HfPtGe [Pnma, No. 62]
functional: r2SCAN
theoretical density: 14.71 g/cm^3
average nearest-neighbor distance: 2.589 Å
length of lattice vector a: 6.630 Å
b lattice parameter: 3.965 Å
c lattice constant: 7.664 Å
min. NN distance for Pt: 2.507 Å
experiment: a = 6.604, b = 3.952, c = 7.63 Å (X-ray diffraction, on the paper's own axes)

TiPdTe₄ [P3̄m1, No. 164]
functional: r2SCAN
theoretical density: 6.642 g/cm^3
average nearest-neighbor distance: 2.739 Å
length of lattice vector a: 3.947 Å
c lattice constant: 12.32 Å
mean distance between the titanium site and the 6 closest atoms: 2.802 Å

KGaSSe [R3m, No. 160]
functional: r2SCAN+D3(BJ)
theoretical density: 4.079 g/cm^3
average nearest-neighbor distance: 2.703 Å
length of lattice vector a: 3.739 Å
c lattice constant: 44.35 Å
mean distance between the potassium site and the 4 closest atoms: 3.170 Å

CsMg₄P₃ [P4/mmm, No. 123]
functional: r2SCAN
theoretical density: 2.655 g/cm^3
average nearest-neighbor distance: 2.718 Å
length of lattice vector a: 4.372 Å
c lattice constant: 10.57 Å
mean distance between the P site and its first-shell neighbors: 2.621 Å

ordered RhCd₀.₅Mg₁.₅ [Cmmm, No. 65]
functional: r2SCAN
theoretical density: 6.662 g/cm^3
average nearest-neighbor distance: 2.691 Å
length of lattice vector a: 4.489 Å
b lattice parameter: 13.40 Å
c lattice constant: 3.242 Å
mean distance between the magnesium site and the 12 closest atoms: 2.893 Å

CdHg3SSeTe2 [Amm2]
functional: r2SCAN
theoretical density: 7.142 g/cm^3
average nearest-neighbor distance: 2.677 Å
length of lattice vector a: 4.466 Å
b lattice parameter: 8.948 Å
c lattice constant: 12.57 Å
average distance between Hg and its 4 nearest neighbours: 2.741 Å

pyrite-type SiN₂, (001) plane strained biaxially by +1.2%
functional: r2SCAN
theoretical density: 4.175 g/cm^3
average nearest-neighbor distance: 1.614 Å
d_min(N–first shell): 1.478 Å
longest N bond length in the first coordination shell: 1.478 Å
perpendicular strain ε_⊥ along the (001) normal: -0.427 %

ordered In₀.₅Al₀.₅S [Cc, No. 9]
functional: PBEsol
theoretical density: 3.713 g/cm^3
average nearest-neighbor distance: 2.389 Å
length of lattice vector a: 9.081 Å
b lattice parameter: 8.976 Å
c lattice constant: 6.047 Å
cell angle beta (conventional cell): 131.7 degrees

LiNbOsGe [F4̄3m, No. 216]
functional: r2SCAN
theoretical density: 10.53 g/cm^3
average nearest-neighbor distance: 2.649 Å
length of lattice vector a: 6.117 Å
mean distance between the germanium site and the 8 closest atoms: 2.649 Å

Nb3S5Se [P3m1]
functional: r2SCAN+D3(BJ)
theoretical density: 4.816 g/cm^3
average nearest-neighbor distance: 2.485 Å
length of lattice vector a: 3.354 Å
c lattice constant: 18.33 Å
mean distance between the niobium site and the 6 closest atoms: 2.493 Å

YScO2 [R-3m]
functional: PBEsol
theoretical density: 4.212 g/cm^3
average nearest-neighbor distance: 2.068 Å
length of lattice vector a: 3.536 Å
c lattice constant: 18.12 Å
mean distance between the yttrium site and the 6 closest atoms: 2.284 Å

AgBiO2 [C2/m]
functional: r2SCAN
theoretical density: 7.845 g/cm^3
average nearest-neighbor distance: 2.077 Å
length of lattice vector a: 12.49 Å
b lattice parameter: 3.522 Å
c lattice constant: 6.771 Å
cell angle beta (conventional cell): 97.27 degrees

Fe₅Ru [C2/m, No. 12]
functional: r2SCAN
theoretical density: 8.654 g/cm^3
average nearest-neighbor distance: 2.491 Å
length of lattice vector a: 9.233 Å
b lattice parameter: 2.868 Å
c lattice constant: 5.816 Å
cell angle beta (conventional cell): 108.6 degrees

half-Heusler MgAuSn [F4̄3m, No. 216]
functional: r2SCAN
theoretical density: 8.449 g/cm^3
average nearest-neighbor distance: 2.789 Å
length of lattice vector a: 6.441 Å
mean distance between the tin site and the 4 closest atoms: 2.789 Å
experiment: a = 6.41 Å (diffraction)

Sr₂Ca₂SiGeO₈ [C2, No. 5]
functional: HSE06
theoretical density: 3.967 g/cm^3
average nearest-neighbor distance: 1.899 Å
length of lattice vector a: 6.343 Å
b lattice parameter: 10.12 Å
c lattice constant: 7.058 Å
cell angle beta (conventional cell): 116.5 degrees

molybdenum monocarbide (MoC) [Cmcm, No. 63]
functional: r2SCAN
theoretical density: 7.966 g/cm^3
average nearest-neighbor distance: 2.130 Å
length of lattice vector a: 3.025 Å
b lattice parameter: 9.969 Å
c lattice constant: 2.986 Å
mean distance between the carbon site and the 2 closest atoms: 2.130 Å
experiment: MoC (phase not stated): density = 8.78 g/cm³ (293 K, theoretical, from lattice parameters)

Mg₂BiAsO₆ [Cmcm, No. 63]
functional: r2SCAN
theoretical density: 5.440 g/cm^3
average nearest-neighbor distance: 1.861 Å
length of lattice vector a: 7.894 Å
b lattice parameter: 12.28 Å
c lattice constant: 5.399 Å
average distance between As and its 4 nearest neighbours: 1.681 Å

CdPbTe₂ [R3m, No. 160]
functional: r2SCAN
theoretical density: 5.865 g/cm^3
average nearest-neighbor distance: 2.935 Å
length of lattice vector a: 4.644 Å
c lattice constant: 52.29 Å
mean distance between the lead site and the 4 closest atoms: 3.163 Å

TiMo₇ [Cmmm, No. 65]
functional: r2SCAN
theoretical density: 9.580 g/cm^3
average nearest-neighbor distance: 2.716 Å
length of lattice vector a: 6.302 Å
b lattice parameter: 8.890 Å
c lattice constant: 4.452 Å
mean distance between the titanium site and the 8 closest atoms: 2.728 Å

Cs₂TlTaSe₄ [I4̄2m, No. 121]
functional: HSE06
theoretical density: 5.198 g/cm^3
average nearest-neighbor distance: 2.808 Å
length of lattice vector a: 8.777 Å
c lattice constant: 8.022 Å
average distance between Cs and its 4 nearest neighbours: 3.627 Å

InBiSe₂ [R3m, No. 160]
functional: r2SCAN
theoretical density: 6.605 g/cm^3
average nearest-neighbor distance: 2.959 Å
length of lattice vector a: 4.190 Å
c lattice constant: 23.89 Å
mean distance between the selenium site and the 6 closest atoms: 3.149 Å

Sr2ZnO3 [Imm2]
functional: HSE06
theoretical density: 5.246 g/cm^3
average nearest-neighbor distance: 2.167 Å
length of lattice vector a: 3.954 Å
b lattice parameter: 13.02 Å
c lattice constant: 3.550 Å
mean distance between the zinc site and the 6 closest atoms: 2.450 Å

PtRh₃ [P4/mmm, No. 123]
functional: r2SCAN
theoretical density: 14.83 g/cm^3
average nearest-neighbor distance: 2.678 Å
length of lattice vector a: 2.708 Å
c lattice constant: 7.693 Å
mean distance between the rhodium site and the 12 closest atoms: 2.702 Å

MgCu₂O₄ [Pmna, No. 53]
functional: r2SCAN
theoretical density: 4.922 g/cm^3
average nearest-neighbor distance: 1.852 Å
length of lattice vector a: 5.097 Å
b lattice parameter: 3.288 Å
c lattice constant: 8.673 Å
mean distance between the magnesium site and the 8 closest atoms: 2.312 Å

Ag₂GaBSe₃S [P1, No. 1]
functional: r2SCAN
theoretical density: 5.583 g/cm^3
average nearest-neighbor distance: 2.187 Å
length of lattice vector a: 5.730 Å
b lattice parameter: 5.906 Å
c lattice constant: 6.441 Å
mean nearest-neighbor distance d_NN(S): 1.919 Å

niobium monoxide (NbO) [R3̄m, No. 166]
functional: r2SCAN
theoretical density: 8.325 g/cm^3
average nearest-neighbor distance: 2.269 Å
length of lattice vector a: 2.815 Å
c lattice constant: 9.495 Å
mean distance between the niobium site and the 6 closest atoms: 2.269 Å
experiment: NbO (cubic, Pm-3m): density = 7.3 g/cm³ (theoretical density)

RbLi2SeCl [I4mm]
functional: HSE06
theoretical density: 2.889 g/cm^3
average nearest-neighbor distance: 2.697 Å
length of lattice vector a: 4.248 Å
c lattice constant: 13.62 Å
mean distance between the rubidium site and the 20 closest atoms: 3.921 Å

aluminum diboride (AlB₂) [P6/mmm, No. 191]
functional: r2SCAN
theoretical density: 3.183 g/cm^3
average nearest-neighbor distance: 1.945 Å
length of lattice vector a: 2.995 Å
c lattice constant: 3.263 Å
average distance between Al and its 12 nearest neighbours: 2.378 Å
experiment: density = 3.17 g/cm³ (theoretical density), a = 3.003, c = 3.251 Å (hexagonal)

KNaLi₂Be₄P₄ [C2/m, No. 12]
functional: HSE06
theoretical density: 1.997 g/cm^3
average nearest-neighbor distance: 2.390 Å
length of lattice vector a: 18.04 Å
b lattice parameter: 3.659 Å
c lattice constant: 6.348 Å
cell angle beta (conventional cell): 110.5 degrees

Hf₂RuN₃ [Immm, No. 71]
functional: r2SCAN
theoretical density: 12.45 g/cm^3
average nearest-neighbor distance: 2.212 Å
length of lattice vector a: 3.197 Å
b lattice parameter: 4.501 Å
c lattice constant: 9.272 Å
mean distance between the ruthenium site and the 6 closest atoms: 2.248 Å

Ta₃ZrC₄ [Pmmm, No. 47]
functional: r2SCAN
theoretical density: 12.29 g/cm^3
average nearest-neighbor distance: 2.238 Å
length of lattice vector a: 3.189 Å
b lattice parameter: 4.521 Å
c lattice constant: 6.394 Å
mean distance between the zirconium site and the 6 closest atoms: 2.286 Å

NaCN [Pnma]
functional: r2SCAN
theoretical density: 1.030 g/cm^3
average nearest-neighbor distance: 1.587 Å
length of lattice vector a: 9.862 Å
b lattice parameter: 4.278 Å
c lattice constant: 7.493 Å
average distance between Na and its 4 nearest neighbours: 2.454 Å
experiment: NaCN (cubic, NaCl type (NaCN I), Fm-3m): density = 1.599 g/cm³ (293 K)